DFT results

With r2SCAN, we obtain for Ge4Pd3Th2 in Cmcm, no. 63 a V/N of 19.6 A^3/atom.
Calculations on O2SeY2 in I4/mmm, no. 139 with r2SCAN yield a ΔEf of -3.38 eV atom⁻¹.
With HSE06, we obtain for CuNaPb4Te5 in I-4, no. 82 a calculated energy band gap of 1.46 eV.
Calculations on Co3NaO5Zn in P2/m, no. 10 with a learned potential, on a structure that the potential relaxed and DFT didn't yield a MLIP-relaxed volume (no DFT relaxation) of 9.53 A^3/atom, an energy of formation ΔEf from a machine-learned interatomic potential at the geometry optimized with that potential rather than DFT of -1.415 eV atom⁻¹ and a MLP-predicted formation energy with respect to competing phases for a structure relaxed by the MLP only, without DFT of 82 meV/atom.
With HSE06, we obtain for Ac3O6Sc in R3, no. 146 a calculated Eg^dir of 5.26 eV.
With r2SCAN, we obtain for AlCdSbTe in Pmm2, no. 25 a V/N of 32.1 A^3/atom.
With r2SCAN, we obtain for BaAg2Au2Sb2 in R-3m a V/N of 24.6 A^3/atom.
Calculations on antifluorite Na2S with r²SCAN+rVV10 yield a ΔEf of -1.27 eV atom⁻¹. As measured, it has a formation enthalpy of -372 kJ/mol (cubic, 298 K).
Calculations on B3BeZr2 in Pmm2, no. 25 with linear response in PBEsol yield an electron-phonon coupling constant λ of 0.30.
Calculations on NaLiZnS2 in Amm2 with r2SCAN yield a V/N of 19.1 A^3/atom.
Calculations on BiNaO2 in R-3m, no. 166 with r2SCAN yield a crystallographic density Dx of 7.29 g/cc and a cohesive energy of the solid of 3.62 eV atom⁻¹.
Calculations on zinc blende CdTe in F-43m, no. 216 with HSE06 yield a V/N of 35.5 A^3/atom. In experiments on it, the volume is 34.01 Å³/atom (diffraction).
Calculations on BiCsF6 in R-3, no. 148 with r²SCAN+rVV10 yield a V/N of 17.7 A^3/atom. In the lab, it shows a volume of 18.78 Å³/atom (diffraction).
With r2SCAN, we obtain for Al2VO4(PO4) in C2 a crystallographic density Dx of 2.26 g/cc and a cohesive energy of the solid of 5.99 eV atom⁻¹.
Calculations on zinc blende GaP in F-43m, no. 216 with r²SCAN+rVV10 yield a calculated Eg^dir of 2.41 eV. When it is measured, the smallest direct gap is 2.8 eV (zincblende, Γ15v to Γ1c).
With r2SCAN, we obtain for STa in P-6m2, no. 187 a crystallographic density Dx of 11.53 g/cc, an energy relative to competing phases of 240 meV/atom, a cohesive energy of the solid of 6.26 eV atom⁻¹ and a density of states at the Fermi level of 0.58 per eV per atom. Experiment gives STa (phase not stated) a density of 9.2 g/cm³.